Simulation summary

AlB3P4 (P-43m) / HSE (remark: doubtful: the pseudopotential, basis or grid may have caused an error) / calculated band gap: 1.87 eV
InGaS2 (R3m), sheet, 1 layer / PBE+D3(BJ) / harmonic mean of the directional hole effective masses: 3.608 m_0
TiHf (Cm, monoclinic), neutral Hf vacancy (site 3 of 3), supercell size: 36 atoms, chemical potential limit: Hf-rich / r²SCAN (remark: doubtful: it includes the strain energy of another functional's geometry) / E$_{f}$: 2.21 eV
GeCSi$_{14}$ (Pm, monoclinic) / GGA-PBE / mean nearest-neighbour (NN) distance of carbon for a coordination number of 4: 2.064 angstrom / mean nearest-neighbour (NN) distance of germanium for a coordination number of 4: 2.393 angstrom
wurtzite GaN (P63mc), neutral N interstitial, 36-atom cell, N-rich / PBE+D3(BJ) (remark: doubtful: it includes the strain energy of another functional's geometry) / E$_{f}$: 4.35 eV
wurtzite ZnO(10$\bar{1}$0) (P6$_{3}$mc, hexagonal), slab thickness = 5.7 Å / PBE0@PBE / ionisation energy: 7.81 eV [experimental value: ionisation energy 7.82 eV ((10-10) face)]
Mo$_{3}$WS$_{3}$Se$_{5}$ (P3m1, trigonal), neutral S-on-Se antisite defect (site 5 of 5), 36-atom supercell, referenced to the pure elements / PBE+D3(BJ) / E$_{f}$: -0.53 eV
SSeTeZn<sub>3</sub> (P3m1) / Stillinger-Weber (force field) (remark: without LO-TO splitting) / highest phonon wavenumber at q = 0 (without LO–TO splitting): 422 cm⁻¹
Mo$_{3}$TaS$_{8}$ (P$\bar{6}$m2, hexagonal), substitutional Cl on the S site (site 3 of 4), 1 out of 24 / r²SCAN+D3(BJ) / density of states within about 0.4 eV of the Fermi energy: 0.308 states/eV per atom
rock-salt CdO(001), slab thickness = 11.8 Å / r²SCAN / average nearest-neighbor distance ⟨d$_{NN}$⟩: 2.358 angstrom / film thickness (nucleus to nucleus): 9.468 angstrom / minimum interatomic distance: 2.351 angstrom
Ti2CN (P4/mmm), (110) surface, 8.5 Å film / GGA-PBEsol / average nearest-neighbor distance ⟨d$_{NN}$⟩: 2.059 angstrom / film thickness (nucleus to nucleus): 6.495 angstrom / minimum interatomic distance: 1.973 angstrom
ZrCdN$_{2}$ (R$\bar{3}$m, rhombohedral) / GGA-PBEsol / lowest ω$_{opt}$(Γ) (< 0 if imaginary): 72.47 cm⁻¹
As2Te3, sheet / GGA-PBEsol / ionisation energy: 4.77 eV
InSe(010) (Pnnm, orthorhombic), slab thickness = 5.6 Å / PW91 / work function φ: 4.81 eV [experimental value: InSe (R3m): work function 4.5 eV ((001) face, XPS secondary-electron cutoff)]
Ti2GeO6 (C2) / revPBE (remark: doubtful: it includes the strain energy of another functional's geometry) / ΔH$_{f}$: -2.44 eV/atom
B2NP (R3m), (11-20) surface, 4.4 Å film / GGA-PBE / work function φ: 5.43 eV
NbTiBa$_{2}$O$_{6}$ (Cmmm, orthorhombic), substitutional F on the O site (next to 2 Ti), 1 out of 18 / r²SCAN+D3(BJ) / density of states within about 0.4 eV of the Fermi energy: 0.259 states/eV per atom
NiFe (Pmma), (001) surface, 12.9 Å film / EAM (force field) (remark: doubtful) / surface energy per unit area: 1.65 J m⁻²
CaB$_{2}$PtO$_{6}$ (R$\bar{3}$, rhombohedral), substitutional Si on the B site, 12.5% Si substitution / GGA-PBEsol / total spin magnetic moment of the cell: 1 μB / highest spin magnetic moment among all atomic sites: 0.580 μB
ZrHfLaNaO$_{6}$ (I$\bar{4}$, tetragonal) / MACE-MPA-0 (machine-learned potential) / maximum zone-centre vibrational frequency of the computational cell: 768.8 cm⁻¹
AuAgAl$_{6}$ (P4/mmm, tetragonal) / GGA-PBEsol / density of states within about 0.4 eV of the Fermi energy: 0.408 states/eV per atom
BiIn(001) (P4/nmm, tetragonal), slab thickness = 14.7 Å / GGA-PBE (remark: doubtful) / density of states within about 0.2 eV of the Fermi energy: 0.340 states/eV per atom
PbCdSSe (R3m), (11-20) surface, 8.0 Å film / r²SCAN (remark: doubtful: it includes the strain energy of another functional's geometry) / surface energy per unit area: 0.20 J m⁻²
InSc$_{4}$N$_{5}$(010) (Immm, orthorhombic), slab thickness = 9.0 Å / r²SCAN+rVV10 / ionisation energy: 4.06 eV
Cu3Au-type Ni$_{3}$Mn / GGA-PBEsol / density of states within about 0.2 eV of the Fermi energy: 1.063 states/eV per atom / spin polarization around the Fermi energy: 8.38 % / highest spin magnetic moment among all atomic sites: 2.992 μB [experimental value: ordered moment 3.2 μB (for Mn, ordered alloy)]
Si$_{3}$Ge(010) (Cc, monoclinic), hydrogen-terminated film, 10.0 Å thick / PET-OMAD-S (machine-learned potential) / surface energy γ relative to the bulk crystal and gas-phase H$_{2}$: 0.163 J m⁻²
KH$_{2}$PO$_{3}$S (Cm, monoclinic) / GGA-PBEsol / calculated widest gap in the density of states around E$_{F}$: 4.628 eV / calculated HOMO-LUMO gap: 4.628 eV
LaRbO$_{2}$ (R$\bar{3}$m, rhombohedral), substitutional N on the O site, 1 out of 14 / GGA-PBE / a: 3.768 angstrom / cell length c: 19.82 angstrom / mean distance between the dopant and its 3 nearest neighbours: 2.589 angstrom / ΔV$_{atom}$/V$_{atom}$: 0.722 %
HfSiS (P4/nmm, tetragonal), substitutional Pb on the Hf site, -1% (001) epitaxial strain, dopant fraction 1/8 / PET-OMat-S (machine-learned potential) / ΔE$_{sub}$: 5.06 eV
NbHfSe$_{4}$ (P2/m, monoclinic) / PBE+D3(BJ) / V/N: 22.1 Å3/atom
PdRb$_{2}$C$_{2}$(11$\bar{2}$0) (P$\bar{3}$m1, trigonal), slab thickness = 8.0 Å / revPBE / conduction band minimum below the vacuum level: 1.74 eV
In$_{2}$Cd$_{3}$GeO$_{8}$ (Cm, monoclinic) / MACE-MPA-0 (machine-learned potential) / ΔH$_{f}$: -1.48 eV/atom